Computed values

Task: estimate the r2SCAN+U result for CsFeO2 [Cc].
Answer: maximum magnetic moment on an individual atom 3.67 μ_B, net magnetization 0.00 T and energy of the lowest non-ferromagnetic order relative to the ferromagnetic state -345 meV per magnetic atom
As measured, CsFeO2 (Pbca) has an ordered moment of 3.9 μB (for Fe, neutron powder diffraction).

Q: What does DFT (r2SCAN) give for ScCo$_{3}$B$_{2}$ (scandium cobalt boride) [P6/mmm, no. 191]?
A: The maximum magnetic moment on an individual atom is 0.55 μ_B, the net magnetization is 0.00 T, the abs((N_↑ − N_↓)/(N_↑ + N_↓)) at E$_{F}$ is 0.0 % and the energy of the lowest non-ferromagnetic order relative to the ferromagnetic state is -13 meV per magnetic atom.

Q: What does r2SCANh give for AgClF [Cmmm, no. 65]?
A: The maximum magnetic moment on an individual atom is 0.59 μ_B, the net magnetization is 0.19 T and the energy of the lowest non-ferromagnetic order relative to the ferromagnetic state is 6 meV per magnetic atom.

Task: estimate the DFT (PBE) result for Sr2CoReO6 [I4/m].
Answer: maximum magnetic moment on an individual atom 2.30 μ_B, net magnetization 0.00 T and energy of the lowest non-ferromagnetic order relative to the ferromagnetic state -56 meV per magnetic atom

Task: estimate the r2SCAN+rVV10 result for Rb$_{3}$Mn$_{2}$OsH$_{9}$ (rubidium manganese osmium hydride) [R$\bar{3}$m, no. 166].
Answer: maximum magnetic moment on an individual atom 3.73 μ_B, net magnetization 0.00 T and energy of the lowest non-ferromagnetic order relative to the ferromagnetic state -32 meV per magnetic atom

Q: What does DFT (r2SCAN) give for Ca$_{4}$FeSe$_{5}$ (calcium iron selenide) [R$\bar{3}$m, no. 166]?
A: The maximum magnetic moment on an individual atom is 3.52 μ_B and the net magnetization is 0.00 T.

Q: What does DFT (r2SCAN) give for Ti$_{3}$Mn$_{3}$GeAs$_{2}$ [P$\bar{6}$2m, no. 189]?
A: The maximum magnetic moment on an individual atom is 3.30 μ_B, the net magnetization is 0.67 T, the abs((N_↑ − N_↓)/(N_↑ + N_↓)) at E$_{F}$ is 23 % and the energy of the lowest non-ferromagnetic order relative to the ferromagnetic state is 45 meV per magnetic atom.

Task: estimate the DFT (r2SCAN) result for RbAgAlF6 [Imma].
Answer: maximum magnetic moment on an individual atom 0.53 μ_B, net magnetization 0.00 T and energy of the lowest non-ferromagnetic order relative to the ferromagnetic state -133 meV per magnetic atom

Q: What does DFT (PBE) give for Li$_{2}$Y$_{3}$Mn$_{2}$Te$_{8}$ (lithium yttrium manganese telluride) [P$\bar{3}$m1, no. 164]?
A: The maximum magnetic moment on an individual atom is 3.97 μ_B, the net magnetization is 0.23 T, the abs((N_↑ − N_↓)/(N_↑ + N_↓)) at E$_{F}$ is 100 % and the energy of the lowest non-ferromagnetic order relative to the ferromagnetic state is 20.3 meV per magnetic atom.

Q: What does PBE+U give for NiFeO(AsO4) [C2/c]?
A: The maximum magnetic moment on an individual atom is 3.89 μ_B, the net magnetization is 0.00 T and the energy of the lowest non-ferromagnetic order relative to the ferromagnetic state is -69 meV per magnetic atom.

Q: What does DFT (r2SCAN) give for intermetallic MnNiIrAl [F$\bar{4}$3m, no. 216]?
A: The maximum magnetic moment on an individual atom is 3.71 μ_B, the net magnetization is 1.11 T, the abs((N_↑ − N_↓)/(N_↑ + N_↓)) at E$_{F}$ is 56 % and the energy of the lowest non-ferromagnetic order relative to the ferromagnetic state is 60 meV per magnetic atom.

Q: What does DFT (r2SCAN) give for TiCoAs (titanium cobalt arsenide) [P$\bar{6}$2m, no. 189]?
A: The maximum magnetic moment on an individual atom is 0.88 μ_B, the net magnetization is 0.00 T, the abs((N_↑ − N_↓)/(N_↑ + N_↓)) at E$_{F}$ is 0.0 % and the energy of the lowest non-ferromagnetic order relative to the ferromagnetic state is -11 meV per magnetic atom.